Simulation summary

| Formula | Space group | System | Theory | Remark | Result | observed |
|---|---|---|---|---|---|---|
| tetragonal Sr2TiPbO6 | P4/mmm | - | SevenNet-0 (machine-learned potential) | - | G_Hill 74.96 GPa; VRH Young's modulus 188.7 GPa; elastic modulus C11 249.0 GPa; elastic modulus C12 67.98 GPa; elastic modulus C13 70.29 GPa; elastic modulus C33 257.1 GPa | - |
| Ca4CI4 | I4/mmm | - | PET-MAD-S 1.6+D3(BJ) (machine-learned potential) | - | min. optical phonon freq. at Γ (imag. as negative) 61.93 cm⁻¹ | - |
| 2H-WS2 | P63/mmc | -2.25% uniaxial strain parallel to [11-20] | HSE06@PBE | - | calculated band gap 1.50 eV | unstrained WS2 (2H, P63/mmc): band gap 1.35 eV (bulk) |
| cubic BaFCl | F-43m | - | AM05 | - | orientationally averaged electronic relative permittivity ε_r,∞ 2.753; n_∞ (orientational average) 1.659; Δn (n_e − n_o) 0.000 | BaFCl (tetragonal, P4/nmm): refractive index 1.64 (at 589 nm) |
| tetragonal Nb4IrCu3 | P4/mmm | in the Zr4IrCu3 lattice | revPBE | - | DOS near E_F (about ±0.2 eV) 1.169 states/eV per atom | - |
| rhombohedral BaPbTeSe | R3m | - | RPBE | - | mean atomic volume 38.3 Å^3/atom | - |
| orthorhombic Ti3Ta2VN6 | Amm2 | - | PET-OMat-S (machine-learned potential) | - | K_0 290 GPa | - |
| VSn3S8 | - | sheet | PBE | - | average nearest-neighbor distance 2.489 angstrom; vertical height h between the lowest and highest atoms 2.994 angstrom; cell length a 7.277 angstrom; V-site bond length averaged over the 6 nearest neighbours 2.425 angstrom | - |
| trigonal ordered SnS0.5Se1.5 | P-3m1 | P-3m1-ordered, unlike-pair fraction 25% | LDA | - | ΔE relative to the P3m1 configuration 0.264 meV atom⁻¹ | - |
| cubic AgNbO3 | Fd-3m | - | PBE | - | K_0 119 GPa | - |
| AuHO2 | - | sheet | r²SCAN+D3(BJ) | doubtful | electron affinity (EA) 4.79 eV | - |
| monoclinic Hf2ZrTiO8 | Cm | - | PBEsol | - | electron effective mass 0.98 m0 | - |
| orthorhombic ZrPtSi | Pnma | - | PBEsol | - | mean atomic volume 16.1 Å^3/atom | volume 16.17 Å³/atom (295 K, diffraction) |
| orthorhombic TiAlN2 | Pmmn | - | PBE | - | DOS near E_F (about ±0.2 eV) 0.265 states/eV per atom | - |
| rock salt NaBr | Fm-3m | ε_biax = +1.5% in the (111) plane | PBE | - | static relative permittivity 7.3 | unstrained NaBr (Fm-3m): static permittivity 6 (single crystal, 293 K, at 1 MHz) |
| PbF4 | - | free-standing 2D crystal | r²SCAN+SOC | without LO-TO splitting | ω_max(Γ) 652 cm⁻¹ | - |